Q: What does r2SCAN+rVV10 give for the (001) tetragonal NbGeSb surface [P4/nmm]?
A: The surface energy γ is 1.19 J m⁻².

Task: estimate the r2SCAN+rVV10 result for the (103) tetragonal CsPt₂As₂ surface [I4/mmm].
Answer: surface energy γ 0.45 J m⁻²

Task: estimate the r2SCAN+rVV10 result for orthorhombic MoGeB [Cmcm].
Answer: magnetic moment per atom 0.00 Bohr magnetons per atom

Task: estimate the r2SCAN meta-GGA result for LiScS2 [R-3m].
Answer: formation energy per atom -2.02 eV atom⁻¹

Q: What does r2SCAN meta-GGA give for the (0001) surface of Mg2PtF2 [P-3m1]?
A: The surface energy γ is 0.05 J m⁻².

Task: estimate the DD-RSH-CAM result for tetragonal ordered BeTe₀.₅Se₀.₅ [P-4m2].
Answer: calculated band gap energy E_g from DD-RSH-CAM 2.79 eV

Task: estimate the r2SCAN+rVV10 result for monoclinic TlAlF₆ [P2₁/c].
Answer: magnetic moment per atom 0.00 Bohr magnetons per atom

Experiment gives LaAl3 (P63/mmc) a formation enthalpy of -176 kJ/mol (powder, direct calorimetry).
Q: What does r2SCAN meta-GGA give for Ni3Sn-type lanthanum trialuminide?
A: The formation energy per atom is -0.48 eV atom⁻¹.

Q: What does DFT (PBE) give for cubic RhBe₃ [Pm-3m] (spin-paired calculation)?
A: The formation energy per atom is -0.39 eV atom⁻¹.

Q: What does r2SCAN+rVV10 give for LaRhGe [Pmmn] (no spin)?
A: The formation energy per atom is -0.95 eV atom⁻¹.

Q: What does DFT (PBE) give for NbZnGa [I41/amd]?
A: The volume per atom is 15.9 A^3/atom.

Task: estimate the r2SCAN meta-GGA result for EuZn2P2 [P-3m1].
Answer: formation energy per atom -0.86 eV atom⁻¹

Task: estimate the HSE06+D3 result for triclinic NbSe₂I₂ [P-1].
Answer: volume per atom 28.0 A^3/atom

Q: What does r2SCAN meta-GGA give for monoclinic InGe₂SbO₈ [C2/c]?
A: The calculated band gap is 2.37 eV.

Task: estimate the r2SCAN meta-GGA result for rhombohedral GaAl₂RhO₆ [R-3].
Answer: formation energy ΔE_cp relative to the most competing phases 41 meV atom⁻¹

Task: estimate the golden rule on k·p from HSE with spin-orbit coupling, exact exchange interpolated by composition result for Ga₃InAs₃P subjected to a strain of +2%.
Answer: radiative B coefficient 1.25 10⁻¹⁰ cm³/s

Task: estimate the r2SCAN meta-GGA result for rhombohedral CuZn₂ScS₄ [R3m].
Answer: ρ_calc 3.96 g/cc, formation energy ΔE_cp relative to the most competing phases 84 meV atom⁻¹ and cohesive energy 3.99 eV atom⁻¹

Task: estimate the RPBE harmonic vibrations result for the Au₃Pd/Pd/Re(0001) surface (T = 150 °C).
Answer: metal–CO stretching wavenumber at the top site 371 cm^-1 and C–O stretching mode of atop-bound CO 2062 cm^-1

Task: estimate the r2SCAN meta-GGA result for monoclinic CsCu₄TeSe₂ [P2₁/m].
Answer: ρ_calc 6.21 g/cc, cohesive energy 3.36 eV atom⁻¹ and total DOS at the Fermi energy 0.424 per eV per atom

Q: What does r2SCAN meta-GGA give for rhombohedral ScGa₆AlO₁₂ [R3]?
A: The magnetic moment per atom is 0.00 Bohr magnetons per atom.

Q: What does G₀W₀@r2SCAN give for cubic perovskite strontium hafnium sulfide?
A: The lowest direct r2SCAN+G0W0 bandgap is 2.35 eV and the lowest direct bandgap relative to the fundamental bandgap (one-shot GW from r2SCAN) is 0.56 eV.

Measurements on CoTaTe2 (P21/c) find a volume of 22.21 Å³/atom (298 K, diffraction).
Task: estimate the r2SCAN+rVV10 result for monoclinic CoTaTe₂ [P2₁/c].
Answer: volume per atom 22.8 A^3/atom

Q: What does HSE06 hybrid DFT give for tetragonal Cs₃Pb₂F₁₁ [I4/mmm]?
A: The calculated smallest direct gap is 5.27 eV.

Q: What does r2SCAN+rVV10 give for monoclinic MgTaO₂N [P2₁/m]?
A: The formation energy per atom is -2.37 eV atom⁻¹.

Task: estimate the HSE06 hybrid DFT result for monoclinic Hf₂N₂Po [C2/c].
Answer: calculated band gap 1.49 eV

Q: What does r2SCAN meta-GGA give for tetragonal Cs₂PdF₄ [I4/mmm]?
A: The r2SCAN electronic dielectric constant is 2.27.

Task: estimate the r2SCAN meta-GGA result for H|Si2Ge1Si2|CH3 at −2.3% strain with 16.5×10¹² holes per cm².
Answer: Stark-induced change in the band gap -43 meV

Task: estimate the r2SCAN meta-GGA result for monoclinic SrAlSiN₃ [Cc].
Answer: magnetic moment per atom 0.00 Bohr magnetons per atom

Task: estimate the r2SCAN meta-GGA result for the (321) tetragonal Pt₅SiSb₂ surface [I4/mcm] (remark: perhaps lowered by a distortion).
Answer: surface energy γ 0.33 J m⁻²

Q: What does HSE06 hybrid DFT give for tetragonal TlAl₄P₃S₂ [P-4m2]?
A: The calculated band gap is 2.34 eV.

Task: estimate the r2SCAN result for GaAs with Be impurities at 10^19.35 cm⁻³, grown at 480 °C under conditions corresponding to 0.7 on a scale from anion-poor (0) to anion-rich (1).
Answer: log10 of the hole concentration in cm⁻³ 19.35, acceptor depth 0.0202 eV and supersaturation of the dopant -0.265 eV

Task: estimate the r2SCAN meta-GGA result for tetragonal Th₂Ni₂In [P4/mbm].
Answer: volume per atom 21.6 A^3/atom